DFT results

C$_5$H$_9$NO$_6$S (space group P$\bar{1}$), +3% uniaxial strain parallel to [001]
functional: r2SCAN+D3(BJ)
V/N: 9.6 Å³/atom
experimental value: unstrained C5H9NO6S (P-1): volume = 10.08 Å³/atom (295 K, diffraction)

HfV$_2$N$_3$ (space group P2$_1$/m)
functional: HSE
computed E$_g$: 0.00 eV

BaAg$_2$ (space group P6/mmm)
functional: GGA-PBEsol
V/N: 28.4 Å³/atom
experimental value: BaAg2 (Imma): volume = 28.16 Å³/atom (diffraction)

Al$_6$C$_3$N$_2$ (space group R$\bar{3}$m), at p = 3 GPa
functional: r²SCAN
ΔV/V: -1.620 %